{"formula": "W₂SSe₃", "sg": "P3m1", "case": "(0001) in-plane biaxial strain of -2.4%", "xc": "rev-vdW-DF2", "ε⊥ (normal to the (0001) plane) [%]": 1.097}
{"formula": "Eu₆Si₅C₂", "sg": "Pmmn", "xc": "PBE+U", "unit cell dimension a [angstrom]": 3.942, "unit-cell edge length b [angstrom]": 17.99, "unit-cell parameter c [angstrom]": 9.003}
{"formula": "TiLi2Al", "sg": "Fm-3m", "xc": "MACE-MPA-0 (machine-learned potential)", "polycrystalline longitudinal elastic wave velocity vl [km s⁻¹]": 6.978, "transverse elastic wave velocity in the polycrystal [km s⁻¹]": 4.551, "Debye temperature (elastic) [K]": 607.3}
{"formula": "α-quartz SiO₂", "sg": "P3₁21", "case": "(0001) in-plane biaxial strain of +0.75%", "xc": "HSE06+D3(BJ)", "calculated smallest direct gap [eV]": 7.697, "experiment": "unstrained SiO2 (P42/mnm): optical gap = 8.75 eV (single crystal, 290 K, optical absorption threshold)"}
{"formula": "HfSi₂N₄", "sg": "P2₁/m", "xc": "PET-OMAD-S (machine-learned potential)", "cell volume per atom [Å3/atom]": 12}
{"formula": "Ga₄ScAlN₆", "sg": "Cm", "xc": "PBE", "calculated band gap Eg [eV]": 2.2}
{"formula": "Y₂ScInN₄", "sg": "R3m", "case": "(0001) in-plane biaxial strain of -4.5%", "xc": "PBEsol", "remark": "doubtful", "average ε∞": 11.59, "directionally averaged long-wavelength refractive index": 3.404}
{"formula": "MnFe₂Ni₉", "sg": "Cmmm", "case": "at 3 gigapascals", "xc": "MEAM (force field)", "cell volume per atom [Å3/atom]": 11}
{"formula": "ZrTiO₄", "sg": "P2₁/m", "xc": "PBE", "cell volume per atom [Å3/atom]": 12}
{"formula": "Hf₂ZrSiO₈", "sg": "Amm2", "xc": "LDA", "cell volume per atom [Å3/atom]": 10}
{"formula": "cubic ZrO2", "sg": "Fm-3m", "case": "at 10 GPa", "xc": "mBJ", "average electron effective mass [m₀]": 1.00}
{"formula": "Ge2As2Te5", "sg": "P-3m1", "case": "at 2 GPa", "xc": "LDA", "remark": "doubtful: the gap is so narrow that the bands may be crossed or inverted", "calculated band gap Eg [eV]": 0.0}
{"formula": "In₂ScAlN₄", "sg": "R3m", "xc": "PET-OMat-S (machine-learned potential)", "C44 [GPa]": 95.81, "Poisson's ratio from the Hill-averaged bulk and shear moduli": 0.264, "polycrystalline longitudinal elastic wave velocity vl [km s⁻¹]": 7.096, "transverse elastic wave velocity in the polycrystal [km s⁻¹]": 4.021, "Debye temperature (elastic) [K]": 589.7}
{"formula": "Ca₄ZnO₅", "sg": "I4/m", "xc": "rigid-ion Morse (force field)", "softest optical mode frequency at q = 0 (negative if unstable) [cm^-1]": -146.9}
{"formula": "LaYLu2O6", "sg": "P-3m1", "xc": "HSE06@PBE", "calculated smallest direct gap [eV]": 5.171}
{"formula": "VAlS₃", "sg": "R32", "xc": "PBEsol", "density of states within about 0.2 eV of the Fermi energy [states/eV per atom]": 0.518, "degree of spin polarisation around EF [%]": 99.16}
{"formula": "Ga2Pb", "sg": "P-3m1", "xc": "LAK", "density of states within about 0.2 eV of the Fermi energy [states/eV per atom]": 0.413, "mean Fermi velocity ⟨vF⟩ [10⁵ m/s]": 12.16}
{"formula": "Zn₂SnSiO₆", "sg": "R3", "xc": "MACE-MPA-0 (machine-learned potential)", "softest optical mode frequency at q = 0 (negative if unstable) [cm^-1]": 95.14}
{"formula": "TiTaGe₂Si₂", "sg": "C2", "xc": "PBEsol", "unit cell dimension a [angstrom]": 4.873, "unit-cell edge length b [angstrom]": 8.418, "unit-cell parameter c [angstrom]": 4.979, "mass density [g/cm^3]": 8.017, "mean nearest-neighbor separation [angstrom]": 2.574, "lattice parameter β (conventional cell) [°]": 119.2}
{"formula": "Rb4PtNiH4", "sg": "P4/mmm", "case": "on the lattice of K4PtNiH4", "xc": "PBE", "calculated band gap Eg [eV]": 0.3}
{"formula": "TaNbSe₅", "sg": "Pm", "xc": "PBEsol", "density of states within about 0.2 eV of the Fermi energy [states/eV per atom]": 0.605}
{"formula": "Mg₄S₃Te", "sg": "P3m1", "xc": "PBEsol", "mass density [g/cm^3]": 2.675, "mean nearest-neighbor separation [angstrom]": 2.482, "unit cell dimension a [angstrom]": 4.131, "unit-cell parameter c [angstrom]": 13.49, "average distance from the Mg site to its 4 nearest neighbors [angstrom]": 2.536}
{"formula": "W₂Mo₂Se₃Te₅", "sg": "Pm", "xc": "PBE+D3(BJ)", "cell volume per atom [Å3/atom]": 23}
{"formula": "ZnCl₂", "case": "2D sheet", "xc": "PBEsol", "E_vac − E_CBM [eV]": 3.1}